Computed values

Calculations on ordered Sr$_{0.5}$Ca$_{0.5}$F$_2$ [#166] with HSE06@PBE yield a calculated electronic band gap of 9.1 eV.
Calculations on PbGe$_3$ [#186] (on the lattice of SnGe3) with GGA-PBE yield a calculated electronic band gap of 0.0 eV.
Calculations on Pb$_2$Mn$_3$V$_3$ [#6] (on the lattice of V3Mn3Sn2) with revPBE (remark: doubtful) yield a calculated electronic band gap of 0.0 eV.
Calculations on WCrS2Se2 [P3m1] (-3% biaxial strain in the (0001) plane, other dimensions held) with GW (G0W0@PBE) yield a calculated electronic band gap of 1.0 eV.
With GGA-PBEsol, we obtain for In$_5$Sb$_4$Bi [#44] (+1.5% biaxial strain in the (001) plane, other dimensions held) a calculated electronic band gap of 0.0 eV.
With HSE06@PBE, we obtain for HgFI [#115] a calculated electronic band gap of 1.4 eV.
Calculations on ordered In$_{0.75}$Ga$_{0.25}$Te$_{0.5}$Se$_{0.5}$ [#5] (-0.8% uniaxial strain along [001]) with DFT-LDA yield a calculated electronic band gap of 0.2 eV.
With PW91, we obtain for MoTiHfN$_3$ [#156] a calculated electronic band gap of 0.0 eV.
With GW (G0W0@PBE), we obtain for InBN$_2$ [#160] a calculated electronic band gap of 1.5 eV.
With TASK, we obtain for AlIn$_2$As$_3$ [#156] (on the lattice of In2AlSb3) (remark: doubtful: so small a gap may close between the k-points) a calculated electronic band gap of 0.1 eV.
With PBE+D3(BJ), we obtain for ZnS (zinc sulfide) [#194] (started as NiAs type) a calculated electronic band gap of 0.4 eV. Experiment gives ZnS (phase not stated) a band gap of 3.68 eV (bulk, approximate value).
Calculations on a two-dimensional crystal of SnTiS$_3$Se (+1% biaxial strain in its plane) with r²SCAN+rVV10 yield a calculated electronic band gap of 0.0 eV.
Calculations on perovskite cesium cadmium fluoride with GW (G0W0@PBE) yield a calculated electronic band gap of 5.9 eV.
With PBE+D3(BJ), we obtain for NbWS2Te2 [P3m1] (+1% uniaxial strain along [1-100]) a calculated electronic band gap of 0.0 eV.
Calculations on Hf2TiSnO8 [P-42m] with HSE03 yield a calculated electronic band gap of 4.5 eV.
Calculations on LiCaAlF$_6$ (LiCAF) [#162] with WC yield a calculated electronic band gap of 2.6 eV. Experiment gives LiCaAlF6 (P-31c) a band gap of 12.65 eV (single crystal, synchrotron VUV reflection and luminescence excitation spectra).
With GGA-PBE, we obtain for Zr$_2$HfSe$_6$ [#71] a calculated electronic band gap of 0.0 eV.
Calculations on Fe2Se3O9 [P63/m] (+3% uniaxial strain along [0001]) with HSEsol (remark: not the ground state) yield a calculated electronic band gap of 2.8 eV.
Calculations on Sr2HfZrO6 [P21/c] (+1.6% biaxial strain in the (001) plane) with HSE06@PBE yield a calculated electronic band gap of 5.6 eV.
Calculations on AgMo [#11] with GGA-PBE yield a calculated electronic band gap of 0.0 eV.
Calculations on ordered SnSi$_{1.5}$Ge$_{0.5}$C$_2$ [#156] with rev-vdW-DF2 yield a calculated electronic band gap of 0.0 eV.
Calculations on zinc-blende cadmium sulfide [#216] (+1.5% biaxial strain in the (111) plane) with HSE06@PBE yield a calculated electronic band gap of 1.8 eV. When unstrained CdS (sphalerite, F-43m) is measured, the band gap is 2.4 eV.
Calculations on a nanosheet of GeBiSbTe4 with GGA-PBE yield a calculated electronic band gap of 0.3 eV.
With r2SCAN meta-GGA, we obtain for FeVP [#216] a calculated electronic band gap of 0.6 eV.
With PBE0@PBE, we obtain for rock-salt rubidium bromide [#225] (+1% biaxial strain in the (001) plane) a calculated electronic band gap of 6.2 eV. In experiments on unstrained RbBr (rocksalt, Fm-3m), the band gap is 7.4 eV.
With GGA-PBE, we obtain for alpha-molybdenum disilicide (+1.2% uniaxial strain along [001]) a calculated electronic band gap of 0.0 eV.
With GW (G0W0@PBE), we obtain for Cd$_3$S$_2$Se [#156] (-3% biaxial strain in the (0001) plane, other dimensions held) a calculated electronic band gap of 1.3 eV.
Calculations on MnTaB$_4$ [#160] (+2% biaxial strain in the (0001) plane) with r2SCAN meta-GGA yield a calculated electronic band gap of 0.0 eV.
With PBE0, we obtain for ordered In$_{0.5}$Ga$_{0.25}$Al$_{0.25}$Sb [#115] a calculated electronic band gap of 1.3 eV.
Calculations on ordered In$_{0.75}$Ga$_{0.25}$Te$_{0.375}$Se$_{0.625}$ [#6] (+2% biaxial strain in the (001) plane) with HSE06@PBE yield a calculated electronic band gap of 0.0 eV.
Calculations on SiZrO4 [I-4m2] (-3.6% biaxial strain in the (001) plane) with PBE0@PBE yield a calculated electronic band gap of 5.7 eV. Experimentally, unstrained SiZrO4 (amorphous) has a band gap of 6.0 eV.
Calculations on MoPt2-type Ni$_2$V (+2% uniaxial strain along [100], other dimensions held) with DFT-LDA yield a calculated electronic band gap of 0.0 eV.